Within HSE06, GaRbGe4Se10 (I-4, No. 82) is found to have a theoretical band gap of 2.73 eV.

Within evGW0, ordered Li2MgGe0.5Si1.5Te2S4 (P1, No. 1) is found to have a theoretical band gap of 3.39 eV.

IrBaTe2 (P4/nmm, No. 129) was studied in r2SCAN, where its theoretical band gap equals 0.00 eV.

In experiments on Cu3PSe4 (Pmn21), the band gap is 1.35 eV (optical band gap). Within DD-r²SCANH with spin-orbit coupling, enargite-type copper selenophosphate is found to have a theoretical band gap of 0.79 eV.

AlZn3MgAsS4 (P1, No. 1) was studied in HSE06, where its theoretical band gap equals 3.12 eV.

Ti4Bi6O17 (P1, No. 1) was studied in r2SCAN, where its theoretical band gap equals 2.71 eV.

Within r²SCAN0, Ba7Ca16HgBr48 (P31m) (no spin) is found to have a theoretical band gap of 4.28 eV.

Y3LaSe4 (P63/mmc, No. 194) was studied in r²SCAN+rVV10, where its theoretical band gap equals 0.00 eV.

Li2CaO2 (P-3m1) was studied in PBE0, where its theoretical band gap equals 7.14 eV.

Within r²SCAN+D4, Ra2S (P-3m1, No. 164) is found to have a theoretical band gap of 0.00 eV.

indium vanadate (InVO4) (I41/amd, No. 141) was studied in HSE06, where its theoretical band gap equals 4.16 eV.

TaGdCa2O6 (P21, No. 4) was studied in HSE06, where its theoretical band gap equals 6.10 eV.

Ta4BSe8 (R3m, No. 160) was studied in HSE06, where its theoretical band gap equals 0.19 eV.

ordered Ga0.875Al0.125P (F-43m, No. 216) was studied in HSE06, where its theoretical band gap equals 2.26 eV.

Within HSE06, Sn3AlCa4NaTe4O24 (P312, No. 149) is found to have a theoretical band gap of 4.76 eV.

MoSeCl (F-43m, No. 216) was studied in r2SCAN, where its theoretical band gap equals 0.99 eV.

Within r²SCANh, PdGe23N32 (R-3m, No. 166) is found to have a theoretical band gap of 3.36 eV.

ordered LaAs0.25P0.75 (Pm-3m, No. 221) was studied in HSE06 with spin-orbit coupling, where its theoretical band gap equals 0.00 eV.

Experimentally, RuO2 (P42/mnm) has a band gap of 0 eV (a metal, no gap). Within r2SCAN, pyrite-type ruthenium oxide is found to have a theoretical band gap of 0.00 eV.

Within r2SCAN, Ni3Pt6InSn2Sb6 (Cmcm) is found to have a theoretical band gap of 0.00 eV.

Within r2SCAN, BaLaGaTiO6 (P21/m) is found to have a theoretical band gap of 3.51 eV.

Within HSE06, TiHfZnO5 (Pmma, No. 51) is found to have a theoretical band gap of 4.16 eV.

Ho2Pb2O7 (Fd-3m, No. 227) was studied in HSE06 (remark: 4f levels left out), where its theoretical band gap equals 2.27 eV.

Within HSE06, ordered Ag5Ga0.5Al2.5F14 (P4/m, No. 83) is found to have a theoretical band gap of 3.80 eV.

V5FeLu6O24 (I-4m2, No. 119) was studied in r²SCAN+U, where its theoretical band gap equals 0.96 eV.

Within r2SCAN, W2ScCuO8 (C2/c, No. 15) is found to have a theoretical band gap of 0.95 eV.

Within HSE06, GdAs31Te16Se32 (Cm, No. 8) is found to have a theoretical band gap of 1.07 eV.

Within HSE06, Bi2Sr2O4Se (I4/mmm, No. 139) is found to have a theoretical band gap of 0.00 eV.

Within HSE06, Mg9W12(OH)2S24Cl16 (P3) is found to have a theoretical band gap of 2.38 eV.

Na4PtHf4N6 (P2/m) was studied in HSE06, where its theoretical band gap equals 0.00 eV.

Within HSE06+D3, SnCa5Te6 (P-3m1, No. 164) is found to have a theoretical band gap of 1.59 eV.

copper(II) molybdate (CuMoO4) (C2/c, No. 15) was studied in r²SCAN+U, where its theoretical band gap equals 1.57 eV.